DFT results

Q: What does HSE06+D3 give for C4H4N8O2 [P21/c, no. 14]?
A: The length of lattice vector a is 7.695 angstrom, the b-axis lattice constant is 6.329 angstrom, the lattice parameter c is 7.785 angstrom, the crystal density is 1.787 g/cm^3, the mean distance to the closest neighbouring atom is 1.167 angstrom and the lattice parameter β (conventional cell) is 106.0 degrees.
When it is measured, a = 7.581, b = 6.325, c = 7.891 Å (single crystal, 153 K, single-crystal X-ray diffraction, on the paper's own axes).

Q: What does HSE06 give for Cs2InF5 [P4/mmm] (-0.75% biaxial strain in the (001) plane)?
A: The length of lattice vector a is 6.714 angstrom, the lattice parameter c is 4.273 angstrom, the crystal density is 4.101 g/cm^3, the mean distance to the closest neighbouring atom is 2.355 angstrom, the min. Cs–1NN distance is 3.209 angstrom and the longest center-to-vertex distance in the Cs coordination polyhedron is 3.357 angstrom.

Q: What does PBEsol give for La3CeCu2O8 [Amm2, no. 38] (6 GPa)?
A: The length of lattice vector a is 5.550 angstrom, the b-axis lattice constant is 5.555 angstrom, the lattice parameter c is 11.90 angstrom, the crystal density is 7.348 g/cm^3, the mean distance to the closest neighbouring atom is 2.148 angstrom and the min. Ce–1NN distance is 2.240 angstrom.

Task: estimate the PBEsol result for URh2Si2 [I4/mmm, no. 139].
Answer: length of lattice vector a 3.962 angstrom, lattice parameter c 10.01 angstrom, crystal density 10.56 g/cm^3, mean distance to the closest neighbouring atom 2.496 angstrom, min. Si–1NN distance 2.333 angstrom and longest center-to-vertex distance in the Si coordination polyhedron 2.390 angstrom
In experiments on it, a = 4.009, c = 10.025 Å (ThCr2Si2 type).

Task: estimate the HSE06 result for SrHfN2O8 [P-3, no. 147].
Answer: length of lattice vector a 4.634 angstrom, lattice parameter c 7.487 angstrom, crystal density 5.034 g/cm^3 and mean distance to the closest neighbouring atom 1.527 angstrom

Task: estimate the r2SCAN+D3(BJ) result for Hf2ZrNbS8 [P3m1, no. 156] (+1.6% axial strain in the [1-100] direction).
Answer: length of lattice vector a 3.614 angstrom, lattice parameter c 23.34 angstrom, crystal density 5.066 g/cm^3, mean distance to the closest neighbouring atom 2.527 angstrom, min. Zr–1NN distance 2.543 angstrom and longest center-to-vertex distance in the Zr coordination polyhedron 2.556 angstrom

Q: What does r2SCAN give for SrMg5Bi4 [P-3m1, no. 164]?
A: The length of lattice vector a is 4.733 angstrom, the lattice parameter c is 15.41 angstrom, the crystal density is 5.805 g/cm^3 and the mean distance to the closest neighbouring atom is 2.995 angstrom.

Q: What does HSE06 give for Ac2O3 [P-3m1] (-2% biaxial strain in the (0001) plane)?
A: The length of lattice vector a is 3.995 angstrom, the lattice parameter c is 6.469 angstrom, the crystal density is 9.324 g/cm^3, the mean distance to the closest neighbouring atom is 2.496 angstrom, the min. O–1NN distance is 2.419 angstrom and the longest center-to-vertex distance in the O coordination polyhedron is 2.806 angstrom.
In experiments on unstrained Ac2O3 (P-3m1), the density is 9.19 g/cm³ (printed as specific gravity). In experiments on unstrained Ac2O3 (hexagonal, P-3m1), a = 4.078 Å.

Task: estimate the PBEsol result for InGaTeS5 [P1, no. 1].
Answer: length of lattice vector a 6.430 angstrom, b-axis lattice constant 6.579 angstrom, lattice parameter c 6.697 angstrom, crystal density 3.748 g/cm^3 and mean distance to the closest neighbouring atom 2.309 angstrom

Task: estimate the r2SCAN result for LaScAl2O6 [P4/mmm, no. 123].
Answer: length of lattice vector a 3.702 angstrom, lattice parameter c 7.393 angstrom, crystal density 5.472 g/cm^3, mean distance to the closest neighbouring atom 1.984 angstrom, min. O–1NN distance 1.783 angstrom and longest center-to-vertex distance in the O coordination polyhedron 1.913 angstrom

Q: What does r2SCAN give for D022 TaPd3 [I4/mmm, no. 139] (5 GPa)?
A: The length of lattice vector a is 3.875 angstrom, the lattice parameter c is 7.959 angstrom, the crystal density is 13.90 g/cm^3, the mean distance to the closest neighbouring atom is 2.740 angstrom, the min. Ta–1NN distance is 2.740 angstrom and the longest center-to-vertex distance in the Ta coordination polyhedron is 2.777 angstrom.
Measurements on TaPd3 (I4/mmm) at ambient pressure find a = 3.88, c = 7.978 Å (diffraction).

Task: estimate the r2SCAN result for Sn2Ta2O7 [C2/m, no. 12] (+2% (001) biaxial strain).
Answer: length of lattice vector a 8.308 angstrom, b-axis lattice constant 7.026 angstrom, lattice parameter c 5.385 angstrom, crystal density 7.530 g/cm^3, mean distance to the closest neighbouring atom 1.948 angstrom and min. Ta–1NN distance 1.874 angstrom
Experimentally, unstrained Sn2Ta2O7 (sukulaite, Fd-3m) has a density of 8.33 g/cm³ (synthetic).

Task: estimate the rev-vdW-DF2 result for Pb2HgS2I2 [C2/m, no. 12].
Answer: length of lattice vector a 14.05 angstrom, b-axis lattice constant 4.396 angstrom, lattice parameter c 9.179 angstrom, crystal density 6.838 g/cm^3, mean distance to the closest neighbouring atom 2.811 angstrom and lattice parameter β (conventional cell) 126.9 degrees

Task: estimate the r2SCAN result for NbPd2 [Immm, no. 71] (+2.4% (001) biaxial strain).
Answer: length of lattice vector a 2.899 angstrom, b-axis lattice constant 4.019 angstrom, lattice parameter c 8.266 angstrom, crystal density 10.54 g/cm^3, mean distance to the closest neighbouring atom 2.749 angstrom and min. Nb–1NN distance 2.749 angstrom

Q: What does r2SCAN give for Bi2RuFeO6 [R-3m, no. 166]?
A: The length of lattice vector a is 5.583 angstrom, the lattice parameter c is 14.33 angstrom, the crystal density is 8.640 g/cm^3 and the mean distance to the closest neighbouring atom is 2.067 angstrom.

Task: estimate the r2SCAN+rVV10 result for HfTaSeTe3 [Pm, no. 6] (+1% (001) biaxial strain).
Answer: length of lattice vector a 6.595 angstrom, b-axis lattice constant 3.799 angstrom, lattice parameter c 6.678 angstrom, crystal density 8.150 g/cm^3, mean distance to the closest neighbouring atom 2.725 angstrom and min. Se–1NN distance 2.629 angstrom

Q: What does r2SCAN give for Ca2CdPSb [Cmc21, no. 36] (-0.5% axial strain in the [100] direction)?
A: The length of lattice vector a is 4.348 angstrom, the b-axis lattice constant is 16.33 angstrom, the lattice parameter c is 7.614 angstrom, the crystal density is 4.242 g/cm^3, the mean distance to the closest neighbouring atom is 2.791 angstrom and the min. Ca–1NN distance is 2.858 angstrom.

Task: estimate the HSE06 result for In2HfBr2I4 [C2/m, no. 12] (-3% (100) biaxial strain).
Answer: length of lattice vector a 13.57 angstrom, b-axis lattice constant 7.908 angstrom, lattice parameter c 7.911 angstrom, crystal density 5.114 g/cm^3, mean distance to the closest neighbouring atom 2.887 angstrom and min. Hf–1NN distance 2.576 angstrom

Task: estimate the HSE06+D3 result for SiHF3 [P63, no. 173] (2 GPa).
Answer: length of lattice vector a 5.849 angstrom, lattice parameter c 4.414 angstrom, crystal density 2.187 g/cm^3, mean distance to the closest neighbouring atom 1.523 angstrom and average F-site bond length (first coordination sphere) 1.579 angstrom

Task: estimate the HSE06 result for hexagonal SrNiO3 [P63/mmc, no. 194] (+1.5% axial strain in the [1-100] direction).
Answer: length of lattice vector a 5.439 angstrom, lattice parameter c 4.727 angstrom, crystal density 5.380 g/cm^3, mean distance to the closest neighbouring atom 2.015 angstrom, min. Sr–1NN distance 2.685 angstrom and longest center-to-vertex distance in the Sr coordination polyhedron 2.934 angstrom
In experiments on unstrained SrNiO3 (P63/mmc), a = 5.355, c = 4.86 Å.

Task: estimate the r2SCAN result for RuPt2NiAl4 [Cmmm, no. 65].
Answer: length of lattice vector a 5.739 angstrom, b-axis lattice constant 12.15 angstrom, lattice parameter c 3.071 angstrom, crystal density 10.20 g/cm^3 and mean distance to the closest neighbouring atom 2.554 angstrom

Task: estimate the HSE06+D3 result for C10H6S2 [P-1].
Answer: length of lattice vector a 5.798 angstrom, b-axis lattice constant 7.713 angstrom, lattice parameter c 9.699 angstrom, crystal density 1.508 g/cm^3 and mean distance to the closest neighbouring atom 1.220 angstrom

Q: What does PBEsol give for Fe3Pt2Pd3 [P-4m2, no. 115] (+3% (001) biaxial strain)?
A: The length of lattice vector a is 3.906 angstrom, the lattice parameter c is 7.334 angstrom, the crystal density is 13.01 g/cm^3, the mean distance to the closest neighbouring atom is 2.662 angstrom, the min. Pd–1NN distance is 2.646 angstrom and the longest center-to-vertex distance in the Pd coordination polyhedron is 2.762 angstrom.

Q: What does r2SCAN give for NiAu5 [C2/m] (remark: doubtful: two programs disagree under PBEsol)?
A: The length of lattice vector a is 9.662 angstrom.

Task: estimate the r2SCAN result for TaNiPt [C2/m] (+2% biaxial strain in the (001) plane).
Answer: length of lattice vector a 4.789 angstrom, b-axis lattice constant 8.407 angstrom, lattice parameter c 8.998 angstrom, crystal density 15.94 g/cm^3, mean distance to the closest neighbouring atom 2.571 angstrom and min. Ta–1NN distance 2.495 angstrom

Task: estimate the PBEsol result for Mg2SnSiN4 [I-4] (-2% uniaxial strain along [001]).
Answer: length of lattice vector a 4.749 angstrom, lattice parameter c 8.622 angstrom, crystal density 4.294 g/cm^3, mean distance to the closest neighbouring atom 1.884 angstrom, min. Mg–1NN distance 2.072 angstrom and longest center-to-vertex distance in the Mg coordination polyhedron 2.119 angstrom

Q: What does PBEsol give for matlockite-type GdOCl (-1.5% axial strain in the [001] direction)?
A: The length of lattice vector a is 3.921 angstrom, the lattice parameter c is 6.542 angstrom, the crystal density is 6.892 g/cm^3, the mean distance to the closest neighbouring atom is 2.499 angstrom, the min. Cl–1NN distance is 2.964 angstrom and the longest center-to-vertex distance in the Cl coordination polyhedron is 3.921 angstrom.
As measured, unstrained GdOCl (PbFCl type, P4/nmm) has a = 3.95, c = 6.672 Å.

Q: What does r2SCAN+rVV10 give for WNb3S7Te [Pm, no. 6] (4.5 GPa)?
A: The length of lattice vector a is 5.707 angstrom, the b-axis lattice constant is 3.299 angstrom, the lattice parameter c is 11.98 angstrom, the crystal density is 5.999 g/cm^3, the mean distance to the closest neighbouring atom is 2.451 angstrom and the min. S–1NN distance is 2.387 angstrom.

Task: estimate the PBEsol result for HfFe4Al [F-43m, no. 216] (parallel magnetic moments).
Answer: length of lattice vector a 6.715 angstrom, crystal density 9.408 g/cm^3 and mean distance to the closest neighbouring atom 2.500 angstrom

Q: What does r2SCAN give for Ca2IrZnC [P4/mmm, no. 123] (20 GPa)?
A: The length of lattice vector a is 4.688 angstrom, the lattice parameter c is 3.757 angstrom, the crystal density is 7.036 g/cm^3, the mean distance to the closest neighbouring atom is 2.290 angstrom, the min. Ir–1NN distance is 1.878 angstrom and the longest center-to-vertex distance in the Ir coordination polyhedron is 1.878 angstrom.

Task: estimate the PBEsol result for Nb3Co8Ni [P3m1, no. 156] (12 GPa).
Answer: length of lattice vector a 4.572 angstrom, lattice parameter c 7.456 angstrom, crystal density 9.953 g/cm^3, mean distance to the closest neighbouring atom 2.370 angstrom and mean bond length between the Ni site and its 16 nearest neighbours 2.682 angstrom

Task: estimate the PBEsol result for KYO2 [P63/mmc, no. 194] (10 GPa).
Answer: length of lattice vector a 3.344 angstrom, lattice parameter c 11.83 angstrom, crystal density 4.636 g/cm^3 and mean distance to the closest neighbouring atom 2.346 angstrom